In3 Sr1 Zn1 (Cmcm, #63) by DFT-r2SCAN → modulus of elasticity in shear 26.9 GPa, Young's modulus 67.7 GPa, Poisson ratio 0.26, density 6.36 g/cc, bulk modulus 46.4 GPa, universal elastic anisotropy index 0.08
Sr3Ag4In4 (Immm) by DFT-r2SCAN → modulus of elasticity in shear 18.6 GPa, Young's modulus 49.5 GPa, Poisson ratio 0.33, density 6.60 g/cc, bulk modulus 47.6 GPa, universal elastic anisotropy index 1.5
Au1 Sn1 V2 (I4/mmm, #139) by DFT-r2SCAN → modulus of elasticity in shear 57.3 GPa, Young's modulus 149 GPa, Poisson ratio 0.30, density 10.3 g/cc, bulk modulus 126 GPa, universal elastic anisotropy index 2.5
C13H12AgN3S2 (P-1) by r²SCAN+rVV10 → modulus of elasticity in shear 4.7 GPa, Young's modulus 12.5 GPa, Poisson ratio 0.35, density 1.93 g/cc, bulk modulus 12.7 GPa, universal elastic anisotropy index 3.4
ullmannite-type IrSbSe by DFT-r2SCAN → modulus of elasticity in shear 90.2 GPa, Young's modulus 223 GPa, Poisson ratio 0.24, density 10.8 g/cc, bulk modulus 142 GPa, universal elastic anisotropy index 0.16 [measured: density = 11.04 g/cm³ (pyrite type, 298 K, ordered, X-ray density)]
Fe1 Pd3 (R-3m, #166) by DFT-r2SCAN → modulus of elasticity in shear 61.3 GPa, Young's modulus 165 GPa, Poisson ratio 0.35, density 10.8 g/cc, bulk modulus 178 GPa, universal elastic anisotropy index 1.0 [measured: Fe1 Pd3 (atomically ordered cubic (Cu3Au type), Pm-3m): bulk modulus = 188 GPa (single crystal, high-pressure single-crystal neutron diffraction)]
pyrite PtN2 by DFT-r2SCAN → modulus of elasticity in shear 205 GPa, Young's modulus 506 GPa, Poisson ratio 0.24, density 13.2 g/cc, bulk modulus 321 GPa, universal elastic anisotropy index 0.87 [measured: bulk modulus = 354 GPa (X-ray equation of state)]
Au7 Zn3 (C2/m, #12) by DFT-r2SCAN → modulus of elasticity in shear 16.7 GPa, Young's modulus 48.3 GPa, Poisson ratio 0.44, density 15.9 g/cc, bulk modulus 137 GPa, universal elastic anisotropy index 2.2